Simulation summary

We ran DFT-r2SCAN on Ba4IrGa3 (Pmm2) and found that its E$_{form}$ is -0.43 eV atom⁻¹.
We ran r²SCAN+U on Fe$_2$MnO$_{24}$P$_6$Sb$_2$ (R$\bar{3}$) and found that its E$_{form}$ is -2.21 eV atom⁻¹.
We ran r²SCAN+rVV10 on CsInPo$_2$ (I4/mcm) and found that its E$_{form}$ is -0.75 eV atom⁻¹.
When CoCrO$_4$ (cobalt(II) chromate) (Pnma) is calculated with r²SCAN+U, the E$_{form}$ is -1.52 eV atom⁻¹.
When NaLiSn2I6 (R3) is calculated with r²SCAN+rVV10, the E$_{form}$ is -0.85 eV atom⁻¹.
When Ga$_3$IrSr (Cmcm) is calculated with DFT-r2SCAN, the E$_{form}$ is -0.58 eV atom⁻¹.
When Cd$_2$Cl$_9$K$_3$Sr (P$\bar{3}$m1) is calculated with r²SCAN+rVV10, the E$_{form}$ is -2.02 eV atom⁻¹.
When MgRuGa (Amm2) is calculated with DFT-r2SCAN, the E$_{form}$ is -0.24 eV atom⁻¹.
When Ru$_3$Sc$_2$Zn (R$\bar{3}$m) is calculated with DFT-r2SCAN, the E$_{form}$ is -0.38 eV atom⁻¹.
We ran DFT-r2SCAN on Ca$_2$MgSr$_3$ (Cmmm) and found that its E$_{form}$ is 0.02 eV atom⁻¹.
When IrLa$_4$RhSe$_2$ (P2/m) is calculated with r²SCAN+rVV10, the E$_{form}$ is -1.47 eV atom⁻¹.
When ScAu (Pnma) is calculated with DFT-r2SCAN, the E$_{form}$ is -0.85 eV atom⁻¹. In experiments on ScAu (Pm-3m), the formation enthalpy is -152 kJ/mol, or -0.789 eV/atom.